Calculated properties

We ran DFT (r2SCAN) on cadmium polonide(110) surface (F-43m, #216) (t_film = 9.5 Å) and found that its calculated bandgap energy is 1.09 eV. When Ga4Al4TeSe3S4 (P3m1) is calculated with HSE06+D3, the calculated bandgap energy is 2.23 eV. We ran HSE12s on C5 Hf1 Ta3 W1(110) surface (I4mm, #107) (t_film = 8.9 Å) and found that its calculated bandgap energy is 0.00 eV. We ran HSEsol on yttrium orthoaluminate(110) surface (Pmc2₁, #26) (t_film = 11.8 Å) and found that its calculated bandgap energy is 5.21 eV. We ran mBJ on Al3 In1 P1 Sb3 (Pm, #6) and found that its calculated bandgap energy is 0.73 eV. Measurements on TiO2 (Pbcn) find a band gap of 3.18 eV (powder, nanostructure, valence-loss EELS and UV-VIS diffuse reflectance). We ran hybrid DFT (HSE06) on columbite titanium dioxide(110) surface (t_film = 3.5 Å) and found that its calculated bandgap energy is 4.94 eV. We ran hybrid DFT (HSE06) on As2 Cu1 Lu1(100) surface (P4/nmm, #129) (t_film = 3.8 Å) (remark: doubtful) and found that its calculated bandgap energy is 0.29 eV. In the lab, bulk Br1 N1 Zn2 (Pna21) shows a band gap of 3.28 eV. We ran HISS+SOC on Br1 N1 Zn2(100) surface (Pna2₁, #33) (t_film = 12.4 Å) and found that its calculated bandgap energy is 3.36 eV. We ran r2SCAN+SOC on Mg2 Rh1 Si1(10-10) surface (P6₃/mmc, #194) (t_film = 10.8 Å) and found that its calculated bandgap energy is 0.00 eV. When Ni2 Pt1(010) surface (Cmcm, #63) (t_film = 11.0 Å) is calculated with hybrid DFT (HSE06), the calculated bandgap energy is 0.00 eV. When Br1 Cl1 Cu1 O2 Sr2(100) surface (I4mm, #107) (t_film = 9.8 Å) is calculated with hybrid DFT (HSE06), the calculated bandgap energy is 0.00 eV. Experimentally, PdTe (P63/mmc) has a band gap of 0 eV (a metal, no gap). When kotulskite (PdTe) (P63/mmc) is calculated with PBEsol+DMFT, the calculated bandgap energy is 0.00 eV. We ran DFT (PBEsol) on Al5 Mn1 Ru2 (I4/mmm, #139) and found that its calculated bandgap energy is 0.00 eV. We ran PBEsol+SOC on Sc3 Sn2 Zn4 (P-62m, #189) and found that its calculated bandgap energy is 0.00 eV. When Ba1 Mn1 P2 Se8(11-20) surface (P-3, #147) (t_film = 9.1 Å) is calculated with HSE12s (remark: doubtful), the calculated bandgap energy is 0.20 eV. When Al1 Ir2 Mg2 (Immm, #71) is calculated with optPBE-vdW, the calculated bandgap energy is 0.00 eV.